compound, space group, theory, remark, calculated band gap [eV], observed
CaNbO₂N (calcium niobium oxynitride), Pmc2₁, HSE06, -, 2.79, "CaNbO2N (Pnma): optical gap = 1.9 eV (powder, diffuse reflectance onset)"
LiBe₂AlS₄, I-4, evGW0, -, 5.21, -
Li₅NbO₅, C2/m, r2SCAN, -, 3.58, -
Bi₂Se₂S, P-3m1, r2SCAN, -, 0.89, -
KBa₂SiO₄F, I4/mcm, HSE06, -, 5.99, -
Sr2YbMgSi2O8, P21/c, HSE06, -, 2.85, -
CaCuB₃As, I4/mmm, HSE06, -, 0.00, -
MoIr, P-6m2, r2SCAN, -, 0.00, "MoIr (Pmma): band gap = 0 eV (a metal, no gap)"
CdZn₃Se₄, P-43m, HSE06, -, 2.04, "CdZn3Se4 (alloy, F-43m): band gap = 2.46 eV (film, 15 K, photoluminescence)"
SrGa₂O₄ (strontium gallate), P2₁/c, HSE06, -, 4.92, SrGa2O4 (phase not stated): optical gap = 4.7 eV (optical absorption)
Pb₄MgSe₅, I4/m, HSE06, -, 1.29, -
Li₂BaSnS₄, I-42m, HSE06, -, 3.58, band gap = 3.07 eV (tetragonal)
PdSnSe, Pca2₁, HSE06, -, 0.00, -
CdHfN₂, I-42d, HSE06, -, 2.49, -
NaSrHgBi, P4₂/mmc, HSE06, without spin-orbit coupling, 0.43, -
BaLaAlGeO6, F-43m, HSE06, -, 4.80, -
GaAlO3, Cc, r2SCAN, -, 4.00, "GaAlO3 (alloy, R-3c): band gap = 6.45 eV (film, XPS energy-loss onset)"
12H-SiAlON (Al₅SiO₂N₅), P6₃mc, GW (G₀W₀@r²SCAN), -, 4.34, -
Ge₂SiI₆, R-3, HSE06, -, 2.36, -
TaVP₄, Pmc2₁, r2SCAN, -, 0.00, -
Be₂VN₃, Cc, an optimally tuned hybrid, -, 2.68, -
MgAl₃SiP₅, C222₁, HSE06, -, 2.18, -
Li₇V₂O₆F₃, C2/m, r²SCAN+U, -, 1.50, -
BaHg₃Ti₄O₁₂, Im-3, r²SCANh, -, 2.79, -